Computed values

[mBJ] Au2ZnGeS4 (I-42m): calculated smallest valence-to-conduction band gap at the same k-point = 0.601 eV
[PBE0] orthorhombic perovskite potassium niobium oxide: calculated smallest valence-to-conduction band gap at the same k-point = 4.906 eV
[WC] cotunnite-type SrH2 (Pnma), -2.4% biaxial strain in the (001) plane: calculated smallest valence-to-conduction band gap at the same k-point = 3.674 eV
[HSE06@PBE] ZnCdSSe (Pm), uniaxial strain ∥ [010]: -1%: calculated smallest valence-to-conduction band gap at the same k-point = 1.800 eV [observed: Cd0.5Zn0.5S0.5Se0.5 (wurtzite, P63mc): band gap 2.43 eV (film, 300 K, optical transmission)]
[HSE06@PBE] CaMgF4 (Cmc2_1), P = 16 GPa: calculated smallest valence-to-conduction band gap at the same k-point = 9.653 eV
[PBEsol] K5LiSe3 (P-62m): calculated smallest valence-to-conduction band gap at the same k-point = 1.441 eV
[LAK] Hf3GeO8 (P2/m): calculated smallest valence-to-conduction band gap at the same k-point = 3.478 eV
[PBE] GeSi2 (Cm), P = 2 GPa: calculated smallest valence-to-conduction band gap at the same k-point = 0.484 eV